Simulation summary

| formula | symmetry | theory | result | experimental value |
|---|---|---|---|---|
| baddeleyite-type tantalum oxynitride | - | r2SCAN meta-GGA | theoretical Eg^dir 2.57 eV | smallest direct gap 2.67 eV (powder, optical) |
| Ba4Co4Gd2O15Sr2 | Cc | r2SCAN+U | theoretical Eg^dir 1.78 eV | - |
| ScSeTe | P-1 | HSE06 hybrid DFT | theoretical Eg^dir 0.58 eV | - |
| calcium tin oxide Ca9Sn3O2 | P-3m1 | HSE06 hybrid DFT | theoretical Eg^dir 0.63 eV; theoretical band gap including spin-orbit coupling 0.51 eV | - |
| Ba3C3N3Rh | P63/m | HSE06 hybrid DFT | theoretical Eg^dir 1.55 eV; theoretical band gap including spin-orbit coupling 0.97 eV | - |
| hafnium vanadium oxide HfV2O6 | C2/m | r2SCAN+U | theoretical Eg^dir 1.46 eV; theoretical band gap including spin-orbit coupling 1.41 eV | - |
| barium silver oxide Ba2AgO3 | Immm | HSE06 hybrid DFT | theoretical Eg^dir 1.31 eV | - |
| barium iridium oxide Ba2Ir3O8 | C2/m | HSE06 hybrid DFT | theoretical Eg^dir 0.46 eV | - |
| barium lanthanum copper telluride BaLaCuTe3 | Cmcm | HSE06 hybrid DFT | theoretical Eg^dir 1.64 eV; theoretical band gap including spin-orbit coupling 1.12 eV | - |
| Al2GeTe | I-42d | HSE06 hybrid DFT | theoretical Eg^dir 1.64 eV; theoretical band gap including spin-orbit coupling 1.48 eV; density 3.94 g/cm³; energy relative to competing phases -1 meV per atom | - |
| strontium calcium oxide Sr4CaO5 | R-3m | HSE06 hybrid DFT | theoretical Eg^dir 4.99 eV; density 4.76 g/cm³; energy relative to competing phases 17 meV per atom | - |
| bismuth tantalum oxide BiTa3O9 | P21/m | HSE06 hybrid DFT | theoretical Eg^dir 4.31 eV; theoretical band gap including spin-orbit coupling 4.03 eV | - |
| NiSeO4·H2O | C2/c | r2SCAN+U | theoretical Eg^dir 3.87 eV; theoretical band gap including spin-orbit coupling 3.84 eV | - |
| ScInTe3 | Fddd | HSE06 hybrid DFT | theoretical Eg^dir 0.55 eV; theoretical band gap including spin-orbit coupling 0.00 eV | - |
| PON | I212121 | HSE06 hybrid DFT | theoretical Eg^dir 7.25 eV | - |
| Al6Na8O25Si6 | R3 | HSE06 hybrid DFT | theoretical Eg^dir 3.10 eV | - |
| AgAlCuInTe4 | I-4 | HSE06+D3 | theoretical Eg^dir 1.56 eV; theoretical band gap including spin-orbit coupling 1.34 eV; density 5.88 g/cm³; energy relative to competing phases 2 meV per atom | - |
| AgHg2InTe4 | I-42m | HSE06 hybrid DFT | theoretical Eg^dir 0.47 eV; theoretical band gap including spin-orbit coupling 0.19 eV | - |
| silver zinc indium selenide AgZnInSe3 | I-42d | HSE06 hybrid DFT | theoretical Eg^dir 1.27 eV; theoretical band gap including spin-orbit coupling 1.16 eV | - |
| strontium indium fluoride SrInF5 | C2/c | HSE06 hybrid DFT | theoretical Eg^dir 6.93 eV | - |
| CaAl2O4 | P21/m | HSE06 hybrid DFT | theoretical Eg^dir 6.89 eV | - |
| silver sulfide Ag2S3 | Fdd2 | HSE06 hybrid DFT | theoretical Eg^dir 1.77 eV | - |
| F5GeTl | C2/c | HSE06 hybrid DFT | theoretical Eg^dir 5.65 eV; theoretical band gap including spin-orbit coupling 5.53 eV | - |
| Ba2CrO6Sb | P63/mmc | HSE06 hybrid DFT | theoretical Eg^dir 2.10 eV | - |
| Ba3O9Sb2Zn | P63/mmc | HSE06 hybrid DFT | theoretical Eg^dir 4.13 eV; theoretical band gap including spin-orbit coupling 4.13 eV | - |
| BaFe2O9P2 | Pnma | r2SCAN+U | theoretical Eg^dir 2.51 eV; theoretical band gap including spin-orbit coupling 2.24 eV | - |
| melilite-type Ba2CuGe2O7 | - | HSE06 hybrid DFT | theoretical Eg^dir 3.98 eV | - |
| As4MgSi2Zn | I-4 | HSE06 hybrid DFT | theoretical Eg^dir 1.81 eV; density 4.10 g/cm³; energy relative to competing phases 12 meV per atom | - |
| Ca2SiO4 (dicalcium silicate) | Fd-3m | HSE06 hybrid DFT | theoretical Eg^dir 4.42 eV; density 3.37 g/cm³; energy relative to competing phases 254 meV per atom | Ca2SiO4 (monoclinic (belite), P21/c): density 3.28 g/cm³ |
| takedaite (calcium orthoborate) | - | HSE06 hybrid DFT | theoretical Eg^dir 6.77 eV | - |
| cadmium indium telluride Cd3In2Te6 | C2 | HSE06 hybrid DFT | theoretical Eg^dir 1.47 eV; theoretical band gap including spin-orbit coupling 1.19 eV | Cd3In2Te6 (phase not stated): optical gap 1.16 eV (optical studies) |
| indium tin bromide In2SnBr6 | R3 | HSE06+D3 | theoretical Eg^dir 3.33 eV; theoretical band gap including spin-orbit coupling 2.93 eV; density 4.77 g/cm³; energy relative to competing phases 29 meV per atom | - |